orthorhombic Ge4NbTi2Zr3 (Amm2), +1.6% biaxial strain in the (100) plane; PET-MAD-S 1.6 (machine-learned potential); volume 18 Å³/atom
orthorhombic Fe5NiPt4 (Pmmm); EAM (force field); volume 12 Å³/atom
Ba7Ga3O2 (Cmmm); r²SCAN; volume 32 Å³/atom
BaSBr (C2/m); PBEsol; volume 32 Å³/atom
tetragonal O2Sc (I41/amd); r²SCAN+rVV10; volume 14 Å³/atom
Y3Sc3C2 (C2); r²SCAN+SOC; volume 23 Å³/atom
tetragonal BiIn4S3 (I4/mmm), at 6 GPa; HSE06; volume 23 Å³/atom
orthorhombic K2MnSe2 (Ibam); HSE06 (remark: not the ground state); volume 31 Å³/atom [experimental value: volume = 30.44 Å³/atom (diffraction)]
β-Li3O4P (Pmn21), -2% uniaxial strain along [100]; PET-OMat-S (machine-learned potential); volume 10 Å³/atom [experimental value: unstrained Li3O4P (Pmn21): volume = 9.72 Å³/atom (diffraction)]
La3AuN3 (P4/mmm); MACE-MPA-0 (machine-learned potential); volume 19 Å³/atom
SrCu2GeS4 (P3221), +4.5% uniaxial strain along [11-20]; SevenNet-l3i5 (machine-learned potential); volume 22 Å³/atom [experimental value: unstrained SrCu2GeS4 (P32): volume = 20.81 Å³/atom (diffraction)]
tetragonal AlBaInPo4 (P4222); PBEsol; volume 37 Å³/atom
tetragonal As4BeSi2Zn (I-4); HSE06; volume 20 Å³/atom
A15 IrMo3; PET-OMAD-S (machine-learned potential); volume 15 Å³/atom
orthorhombic CrMnReTa4W (Pmm2); HSE06; volume 15 Å³/atom
4H-SZn; PBEsol; volume 19 Å³/atom [experimental value: volume = 19.81 Å³/atom (4-layer polytype, diffraction)]